Simulation summary

RPBE gives NaCl-type thulium(II) telluride (4f states included as valence states) a lattice constant a of 6.399 Å. As measured, it has a = 6.346 Å (diffraction).
r2SCAN meta-GGA gives zinc-blende beryllium sulphide (F-43m, No. 216) a lattice constant a of 4.869 Å. Experiment gives BeS (F-43m) a = 4.865 Å (sphalerite, 298 K).
rVV10 predicts that C15 Fe2Y (Fd-3m, No. 227) has a lattice constant a of 7.280 Å. When it is measured, a = 7.355 Å (MgCu2 type).
HSE06+D3 predicts that monoclinic molybdenum oxide dichloride (C2/m, No. 12) has a lattice constant a of 12.710 Å, a lattice constant b of 3.741 Å, a lattice constant c of 6.511 Å and a cell angle β of 105.59 degrees. Measurements on it find a = 12.721, b = 3.755, c = 6.524 Å (monoclinic NbOCl2-type layered, on the paper's own axes).
MS2 predicts that Hf2Au (I4/mmm) has a lattice constant a of 3.205 Å and a lattice constant c of 11.530 Å. In experiments on Hf2Au (I4/mmm), a = 3.231, c = 11.606 Å (C11b).
OFR2 predicts that chalcopyrite CuGaS2 (I-42d) has a lattice constant a of 5.296 Å and a lattice constant c of 10.489 Å. Experiment gives it a = 5.36 Å (298 K).
HSEsol gives hexagonal Ga3SmK3B12S12I (P6322, No. 182) a lattice constant a of 12.865 Å and a lattice constant c of 9.214 Å. Experimentally, it has a = 12.921, c = 9.318 Å (293 K, diffraction).
vdW-DF-cx gives cubic IrHo (Pm-3m, No. 221) a lattice constant a of 3.367 Å. Experiment gives it a = 3.383 Å (diffraction).
DFT (PBEsol) gives hexagonal Ni3Ce7 (P63mc, No. 186) (remark: it relaxed far from the starting structure) a lattice constant a of 9.294 Å and a lattice constant c of 5.862 Å.
vdW-DF2 gives C15 lanthanum dialuminide a lattice constant a of 8.277 Å. In experiments on it, a = 8.148 Å (X-ray diffraction).
r²SCANh gives tetragonal Cr5Ge3 (I4/mcm, No. 140) a lattice constant a of 9.953 Å and a lattice constant c of 4.982 Å. As measured, it has a = 9.41, c = 4.78 Å (tetragonal).
vdW-DF3-opt2 gives hexagonal Hg3AsS4Br (P63mc, No. 186) a lattice constant a of 7.518 Å and a lattice constant c of 9.215 Å. When it is measured, a = 7.43, c = 9.364 Å (hexagonal).
vdW-DF2 gives Na (Im-3m) a lattice constant a of 4.140 Å. Experimentally, it has a = 4.291 Å (bcc).
revTPSS gives orthorhombic strontium bismuth niobium oxide (Cmc21, No. 36) a lattice constant a of 24.857 Å, a lattice constant b of 5.579 Å and a lattice constant c of 5.578 Å. When it is measured, a = 25, b = 5.506, c = 5.506 Å (diffraction, on the paper's own axes).
HSEsol predicts that Cu2CoSnS4 (I-42m) has a lattice constant a of 5.352 Å and a lattice constant c of 10.718 Å. Measurements on it find a = 5.402 Å (tetragonal).
revPBE+D3 gives AlB2-type TaB2 (P6/mmm) a lattice constant a of 3.066 Å and a lattice constant c of 3.273 Å. As measured, it has a = 3.08, c = 3.27 Å (AlB2 type).
r²SCANh gives cubic Laves phase Rh2Y a lattice constant a of 7.476 Å. Experiment gives it a = 7.498 Å (MgCu2 type (C15)).
vdW-DF-cx predicts that Ru2VSi (Fm-3m) has a lattice constant a of 5.884 Å.
RPBE gives YNiSb (F-43m) a lattice constant a of 6.420 Å. In the lab, it shows a = 6.312 Å (diffraction).
PBE+D3 gives monoclinic dibarium titanate a lattice constant a of 6.143 Å, a lattice constant b of 7.665 Å, a lattice constant c of 11.843 Å and a cell angle β of 117.47 degrees.
LAK predicts that monoclinic EuKPSe4 (P21/m, No. 11) has a lattice constant a of 7.020 Å, a lattice constant b of 7.038 Å, a lattice constant c of 8.950 Å and a cell angle β of 106.83 degrees. Measurements on it find a = 6.847, b = 6.952, c = 9.044 Å (crystal structure refinement, on the paper's own axes).
PBE+D3 gives Cr3Ir (Pm-3n) a lattice constant a of 4.621 Å. In experiments on it, a = 4.685 Å (experimental value quoted from ICSD 102780).
rev-vdW-DF2 predicts that monoclinic calcium metavanadate (C2/m, No. 12) has a lattice constant a of 9.984 Å, a lattice constant b of 3.643 Å, a lattice constant c of 7.149 Å and a cell angle β of 104.26 degrees. Measurements on CaV2O6 (C2/m) find a = 10.063, b = 3.674, c = 7.04 Å (powder, synchrotron X-ray diffraction, on the paper's own axes).
r²SCAN0 predicts that rock-salt europium monosulfide has a lattice constant a of 5.977 Å. In the lab, EuS (Fm-3m) shows a = 5.969 Å (rock salt).